Computed values

When ordered Cs0.5K0.5GeAs (P3m1) is calculated with SCAN0, the theoretical smallest direct gap is 1.351 eV and the median energy of the optical transitions is 4.498 eV.
When Ga2Al2Co (C2/m) is calculated with LDA, the theoretical band gap is 0.0 eV.
When K4HgP2 (R-3m) is calculated with GGA-PBEsol, the volume is 35 Å³/atom. Measurements on K4HgP2 (R-3m) find a volume of 35.78 Å³/atom (diffraction).
We ran PET-OMat-S (machine-learned potential) on AlIr2Mn (P4/mmm) and found that its energy of formation is -0.6 eV/atom.
We ran LDA on AgCo (R-3m) (pressurized to 6 GPa) and found that its net moment is 0.8 μB/atom.
When PuSi (Fm-3m) is calculated with GGA-PBEsol (remark: not the ground state), the energy of formation is -0.1 eV/atom.
We ran r2SCAN+rVV10 on Mo2ZrSe2Te4 (P3m1) and found that its density is 6.672 g/cm³, its mean distance to the nearest neighbour is 2.714 Å, its lattice constant a is 3.596 Å, its lattice constant c is 21.15 Å and its mean distance from the Zr site to its 6 nearest neighbours is 2.685 Å.
When SiS2 (I4/mcm) is calculated with MACE-MPA-0+D3(BJ) (machine-learned potential), the energy of formation is -0.7 eV/atom. Experimentally, SiS2 (Ibam) has a formation enthalpy of -250.6 kJ/mol, or -0.8658 eV/atom (298 K).
When Pb2CdHgSe4 (I-42m) is calculated with HSE06, the theoretical smallest direct gap is 1.314 eV and the hole mass (harmonic mean over directions) is 0.703 m_e.
When PbCs2Te2 (Ibam) (+2.4% (001) biaxial strain) is calculated with HSE06, the theoretical smallest direct gap is 2.088 eV, the energy relative to the unstrained cell is 4.791 meV/atom and the mean in-plane stress, positive in tension is 0.527 GPa.
We ran GGA-PBEsol on Fe2P2O7 (P21/c) and found that its volume is 11 Å³/atom. As measured, Fe2P2O7 (P21/c) has a volume of 10.37 Å³/atom (296 K, diffraction).
We ran GGA-PBEsol on B2SbAs (Cm) (+3% [100] uniaxial strain) and found that its volume is 16 Å³/atom.
When triclinic tetrathiafulvalene (C6H4S4) (pressurized to 0.5 GPa) is calculated with GW (G₀W₀@r2SCAN), the theoretical smallest direct gap is 3.535 eV.
When Zr2Pb (I4/mcm) is calculated with r²SCAN, the energy of formation is -0.3 eV/atom.
We ran PET-OMAD-S (machine-learned potential) on La4ZnAg2Ga (R3m) (R3m order with 75% unlike pairs) and found that its volume is 26 Å³/atom.
When SnIn4Te4 (Pa-3) is calculated with rev-vdW-DF2, the theoretical band gap is 0.6 eV.